Computed values

| formula | symmetry | system | functional | remark | result | observed |
|---|---|---|---|---|---|---|
| double perovskite cesium sodium indium chloride | - | under biaxial strain of -0.8% in the (001) plane | HSE06@PBE | - | calculated lowest direct band-gap energy E_dir 4.572 eV | unstrained Cs2NaInCl6 (Fm-3m): optical gap = 4.9 eV (powder, UV-vis absorption) |
| Au2AgBi | P-6m2, no. 187 | - | PBEsol | doubtful | average Fermi velocity 8.590 10⁵ m/s | - |
| SmRuSi | P4/nmm | - | PBEsol | - | electronic DOS in a window of about ±0.2 eV centered on the Fermi energy 3.719 states/eV per atom; degree of spin polarisation around EF 90.84 %; largest local spin magnetic moment μ_spin 5.497 μB | - |
| TiTa2W2Cr | C2/m, no. 12 | uniaxial strain ε = +2.4% along [100] | PBEsol | - | a 8.911 Å; lattice constant b 5.153 Å; unit-cell parameter c 5.083 Å; ρ 14.27 g/cm3; mean NN distance 2.696 Å; shortest center-to-vertex distance in the Ti coordination polyhedron 2.541 Å | - |
| CsRbCa2I6 | P4/mmm, no. 123 | - | PBEsol | - | calculated lowest direct band-gap energy E_dir 3.756 eV | - |
| BiI2 | I4/mmm, no. 139 | - | LDA | - | electronic DOS in a window of about ±0.2 eV centered on the Fermi energy 0.584 states/eV per atom; average Fermi velocity 5.344 10⁵ m/s | - |
| Pr3Fe6Ge2 | Im-3m, no. 229 | - | PBE | - | a 9.110 Å | - |
| AgBP2S6 | - | ultrathin sheet, isotropic in-plane strain of +0.75% | PBE | - | mean NN distance 2.050 Å; geometric thickness (center to center of the outermost atoms) 3.562 Å; shortest center-to-vertex distance in the P coordination polyhedron 1.979 Å; largest P–ligand distance in the first coordination shell 2.198 Å | - |